{"compound": "CsLi2I3", "space_group": "P-4m2, No. 115", "method": "DFT-HSE06", "calculated bandgap energy [eV]": 5.03}
{"compound": "BaSrSbI", "space_group": "R3m, No. 160", "method": "DFT-HSE06", "calculated bandgap energy [eV]": 1.74}
{"compound": "Lu2S3", "space_group": "Pnma, No. 62", "method": "AM05", "calculated bandgap energy [eV]": 0.56, "lab value": "Lu2S3 (R-3c): band gap 3.2 eV"}
{"compound": "Mn2B", "space_group": "Fddd, No. 70", "system": "(100) plane strained biaxially by -1.5%", "method": "DFT-r2SCAN", "calculated bandgap energy [eV]": 0.00, "lab value": "unstrained Mn2B (phase not stated): band gap 0 eV (a metal, no gap)"}
{"compound": "CaSiBr6", "space_group": "R-3, No. 148", "method": "DFT-HSE06", "calculated bandgap energy [eV]": 3.29}
{"compound": "BeZnGe2N4", "space_group": "I-4, No. 82", "method": "DFT-r2SCAN", "calculated bandgap energy [eV]": 2.87}
{"compound": "Zn2SnSe4", "space_group": "I-42m, No. 121", "method": "evGW0@PBEsol", "calculated bandgap energy [eV]": 1.81}
{"compound": "PbHfO3", "space_group": "I4/mcm", "method": "DFT-HSE06", "calculated bandgap energy [eV]": 3.26, "lab value": "PbHfO3 (perovskite, Pbam): band gap 3.4 eV (optical measurement)"}
{"compound": "ordered Mg0.5Cd0.25Zn0.25O", "space_group": "P3m1, No. 156", "system": "(0001) plane strained biaxially by +1.2%", "method": "DFT-HSE06", "calculated bandgap energy [eV]": 2.25}
{"compound": "CdGaBiSe", "space_group": "R3m, No. 160", "method": "rSCAN", "calculated bandgap energy [eV]": 0.00}
{"compound": "ordered GaP0.6As0.4", "space_group": "C2, No. 5", "system": "sheared by +1.12% between the [010] and [001] axes", "method": "M05-2X", "calculated bandgap energy [eV]": 3.95, "lab value": "unstrained GaP0.6As0.4 (alloy, F-43m): band gap 2.1 eV (300 K)"}
{"compound": "Ba2AuS2Br", "space_group": "R-3m, No. 166", "method": "DFT (LDA)", "calculated bandgap energy [eV]": 2.14}